Computed values

Compound & Space group & Case & Functional & Remark & Result & measured \\
\hline
Ba$_2$CaB$_6$O$_{12}$ & R$\bar{3}$, #148 & - & DFT (PBEsol) & - & electron effective mass m* 0.54 m_0 & - \\
ordered Sc$_{0.375}$Ga$_{0.125}$Al$_{0.5}$N & Cm, #8 & - & HSE06 hybrid DFT & - & V/N 11.9 Å3/atom & - \\
AlN (aluminum nitride) & P6$_3$/mmc, #194 & - & rev-vdW-DF2 & - & V/N 15.5 Å3/atom & AlN (P63mc): volume = 10.43 Å³/atom (diffraction) \\
BeCuGaSe$_3$ & Cc, #9 & (001) biaxial strain, ε = +0.5% & r2SCAN meta-GGA & - & electron effective mass m* 0.16 m_0 & - \\
LiCd$_2$GaSe$_3$S & Cm, #8 & Cm-type order, 50% pairs of dissimilar atoms & AM05 & doubtful: it includes the strain energy of another functional's geometry & E − E(Cm order, 67% unlike pairs) 24.95 meV/atom & - \\
BaSb3 & P21/c & - & SevenNet-0 (machine-learned potential) & - & B$_0$ 24 GPa & - \\
AgRbK$_2$Cl$_4$ & P2/m, #10 & - & PET-MAD-S 1.6 (machine-learned potential) & - & lowest optical phonon frequency at Γ (imaginary shown as negative) -30.53 1/cm & - \\
BaSrLi2Sb2 & P-3m1 & - & PET-MAD-S 1.6 (machine-learned potential) & - & V/N 29.9 Å3/atom & - \\